{"formula": "FeNi3PdPt3", "sg": "#115", "xc": "DFT-PBE", "magnetic moment per atom [μ_B/atom]": 0.80}
{"formula": "Ge11MgV4", "sg": "#99", "xc": "DFT-PBE", "magnetic moment per atom [μ_B/atom]": 0.01}
{"formula": "Co4PdPt3", "sg": "#47", "xc": "DFT-PBEsol", "magnetic moment per atom [μ_B/atom]": 1.10}
{"formula": "N5TaTi2VZr", "sg": "#44", "case": "uniaxial strain ε = -1.5% along [001]", "xc": "DFT (LDA)", "magnetic moment per atom [μ_B/atom]": 0.00}
{"formula": "PdFe", "sg": "Pm-3m", "xc": "PBE+SOC", "remark": "not the ground state", "magnetic moment per atom [μ_B/atom]": 1.71, "lab value": "PdFe (alloy, Fm-3m): saturation moment per atom = 1.685 μB (magnetic induction)"}
{"formula": "FeO6RuSr2", "sg": "#123", "case": "uniaxial strain ε = +0.75% along [110]", "xc": "DFT-PBEsol", "magnetic moment per atom [μ_B/atom]": 0.48}
{"formula": "AuCl6CuRe", "sg": "#146", "xc": "rev-vdW-DF2", "magnetic moment per atom [μ_B/atom]": 0.33}
{"formula": "Ba5Mn3O10", "sg": "#139", "xc": "PBE+U", "magnetic moment per atom [μ_B/atom]": 0.61}
{"formula": "Co2In4Y5", "sg": "#55", "xc": "DFT-PBE", "magnetic moment per atom [μ_B/atom]": 0.00}
{"formula": "CuV2O6", "sg": "P-1", "case": "+0.75% biaxial strain in the (010) plane", "xc": "DFT-PBE", "magnetic moment per atom [μ_B/atom]": 0.11}
{"formula": "Ca3Mn2O7", "sg": "Cmcm", "case": "-3.6% biaxial strain in the (001) plane", "xc": "DFT (LDA)", "magnetic moment per atom [μ_B/atom]": 0.50}
{"formula": "O5Rb4V2", "sg": "#14", "xc": "DFT-r2SCAN", "magnetic moment per atom [μ_B/atom]": 0.00}
{"formula": "MgMo2O10P2", "sg": "#1", "xc": "DFT-r2SCAN", "magnetic moment per atom [μ_B/atom]": 0.27}
{"formula": "NiO", "sg": "Fm-3m", "xc": "DFT (LDA)", "remark": "not the ground state", "magnetic moment per atom [μ_B/atom]": 0.00}
{"formula": "CdO14P4V2", "sg": "#2", "xc": "PBE0", "magnetic moment per atom [μ_B/atom]": 0.19}
{"formula": "FeNi6Pt", "sg": "#63", "case": "+1.5% (010) biaxial strain, out-of-plane dimension fixed", "xc": "rVV10", "magnetic moment per atom [μ_B/atom]": 0.85}
{"formula": "MnFeNi4Pd2", "sg": "P-4m2", "xc": "DFT-PBE", "magnetic moment per atom [μ_B/atom]": 1.24}
{"formula": "NiPd5Br2", "case": "sheet", "xc": "DFT-PBEsol", "magnetic moment per atom [μ_B/atom]": 0.33}
{"formula": "Cr2HfN6Zr3", "sg": "#164", "xc": "DFT-PBEsol", "magnetic moment per atom [μ_B/atom]": 0.39}
{"formula": "LiLa2RuO6", "sg": "P21/c", "case": "+0.75% uniaxial strain along [010]", "xc": "DFT-PBE", "remark": "not the ground state", "magnetic moment per atom [μ_B/atom]": 0.30}
{"formula": "bcc Fe", "sg": "#229", "case": "(111) plane strained biaxially by +1.5%", "xc": "DFT (LDA)", "magnetic moment per atom [μ_B/atom]": 2.24, "lab value": "unstrained Fe (Im-3m): saturation moment per atom = 2.2 μB (bulk)"}
{"formula": "CoFe3", "sg": "#166", "xc": "WC", "magnetic moment per atom [μ_B/atom]": 2.13, "lab value": "CoFe3 (phase not stated): saturation moment per atom = 2.5 μB (approximate peak value of Fe-Co alloys near this composition)"}
{"formula": "perovskite CoO3Sr", "case": "(001) plane strained biaxially by -3%", "xc": "DFT-PBE", "magnetic moment per atom [μ_B/atom]": 0.51, "lab value": "unstrained CoO3Sr (cubic perovskite, Pm-3m): saturation moment per atom = 0.5 μB"}
{"formula": "CrCsP2Se7", "sg": "#5", "xc": "SCAN", "magnetic moment per atom [μ_B/atom]": 0.27}